Calculated properties

## orthorhombic rubidium europium fluoride Rb2EuF5 [#62]
r²SCAN results
calculated bandgap: 1.00 eV

## wurtzite-derived orthorhombic ZnSnN2 [#33], Al_{Sn}
the study of a defect (r²SCAN, against HSE06's band edges) results
E_f(defect) at EF = (EV + EC)/2 for the most favorable chemical potentials: 1.35 eV

## M-type LuTaO4 [#15]
G0W0 with the Bethe-Salpeter equation (from r²SCAN) results
remark: estimated for the indirect exciton, with the direct one at 5.56 eV
calculated optical band gap (G0W0-BSE): 5.42 eV

## monoclinic As2Te3 [#11]
r²SCAN+D3 results
calculated smallest direct bandgap minus fundamental bandgap of an isolated layer: 0.02 eV
ionisation energy of a free-standing layer: 5.05 eV
ΔE_vac across an isolated layer: 0.00 eV
calculated band gap increase from bulk to freestanding monolayer: 0.48 eV
net magnetic moment per unit area of a freestanding monolayer: 0 μB per nm²

## trigonal lithium scandium oxide Li3ScO3 [#162]
r²SCAN results
net spin moment: 0.00 μB per atom

## cubic magnesium mercury sulfide MgHg3S4 [#215], (100) surface
r²SCAN+rVV10 results
surface energy σ: 0.34 J m-2

## triclinic Co8ScO4(PO4)3F4 [#1]
r²SCAN+U results
formation enthalpy: -2.05 eV atom⁻¹

## tetragonal iron tungsten oxide Fe2WO6 [#136]
r²SCAN+U results
cell volume per atom: 10.7 Å3/atom
experimental value: Fe2WO6 (Pbcn): volume 10.59 Å³/atom (diffraction)

## tetragonal Ag2InBSe4 [#82]
a fit to the RPA's screening (on r²SCAN's bands) results
range-separation parameter μ: 1.22 Å⁻¹

## orthorhombic lanthanum aluminum germanide La2Al2Ge [#63], temperature: 300
r²SCAN+rVV10 results
4ph scattering rate Γ_4ph normalised by the total rate for heat-carrying modes at 300 K (BTE with r2SCAN force constants): 6.0 %
Λ at κ_cum/κL = 0.5 (r2SCAN phonon BTE, 300 K): 38.7 nm

## V5Ir [Cmmm]
r²SCAN results
formation enthalpy: -0.36 eV atom⁻¹

## MgBeSi2As4 [I-4]
r²SCAN+rVV10 results
formation enthalpy: -0.31 eV atom⁻¹

## orthorhombic SrMgPd intermetallic [#62]
r²SCAN results
G-modulus: 21 GPa
elastic modulus: 54 GPa

## cubic scandium carbide Sc4C3 [#220]
evGW0 results
calculated bandgap: 0.97 eV

## cubic TiTaRe2 intermetallic [#225], V_{Re}^{0}
r²SCAN results
vacancy-induced change in total magnetic moment: 0.00 Bohr magnetons

## zinc-blende GaAs [F-43m]
r²SCANh results
formation enthalpy: -0.48 eV atom⁻¹
experimental value: formation enthalpy -71 kJ/mol, or -0.368 eV/atom (298 K)

## Cu2HgIn2S5 [C2221]
r²SCAN+rVV10 results
calculated bandgap: 0.17 eV

## orthorhombic Mn2CoGa intermetallic [#44]
r²SCAN results
formation enthalpy: -0.24 eV atom⁻¹

## BaSnTeO6 [P312], (0001) surface
r²SCAN results
surface energy σ: 0.82 J m-2

## orthorhombic scandium copper telluride Sc7Cu2Te2 [#44]
r²SCAN results
remark: the magnetic order is undecided
net spin moment: 0.18 μB per atom

## MgCu2-type ZrW2
r²SCAN+rVV10 results
bulk elastic modulus: 226 GPa

## hexagonal niobium sulfide NbS2 [#194]
r²SCAN+rVV10 results
maximum on-site magnetic moment: 0.37 Bohr magnetons
magnetisation μ0M: 0.00 T
abs(P(EF)): 0.00 %
ferromagnetic stabilization energy relative to the lowest competing magnetic order: -14 meV per magnetic atom

## cubic barium cerium oxide Ba6CeO8 [#225]
G0W0 with the Bethe-Salpeter equation (from r²SCAN) results
calculated optical band gap (G0W0-BSE): 3.23 eV
lowest zero-momentum exciton energy EX (G0W0/BSE): 3.23 eV
calculated exciton binding energy Eb accounted for in the optical band gap: 1.41 eV

## trigonal calcium palladium zinc phosphide Ca3Pd2Zn2P4 [#164]
r²SCAN results
formation enthalpy: -0.99 eV atom⁻¹

## monoclinic hafnium tin oxide HfSnO4 [#13], start: r²SCAN
GW (G0W0 from r²SCAN) results
calculated bandgap: 5.66 eV

## monoclinic yttrium scandium oxide YSc3O6 [#11], (30-1) surface
r²SCAN results
surface energy σ: 1.20 J m-2

## NaNd(CO3)2 [Pmc21]
r²SCAN results
mass per unit volume: 3.96 g/cm^3
E_compound − E_competing phases: 27 meV per atom

## Ca10Si3O12(SO4)3F2 [P-6]
r²SCAN results
net spin moment: 0.00 μB per atom

## hexagonal Sc2CSb [#194]
r²SCAN results
net spin moment: 0.00 μB per atom

## orthorhombic ZrFeCo intermetallic [#74], V_{Zr}^{0}
r²SCAN results
vacancy-induced change in total magnetic moment: 2.2 Bohr magnetons

## orthorhombic Cu2GeTeS2 [#44]
a search for surface states (r²SCAN) results
remark: a learned potential puts a cut that couldn't be used 0.06 J/m² lower; a narrow gap among heavy atoms, without spin-orbit coupling
calculated surface Eg with a semi-local functional: 0.34 eV

## Y2Cu2Ag [P4/mbm], (201) surface
r²SCAN+rVV10 results
surface energy σ: 1.30 J m-2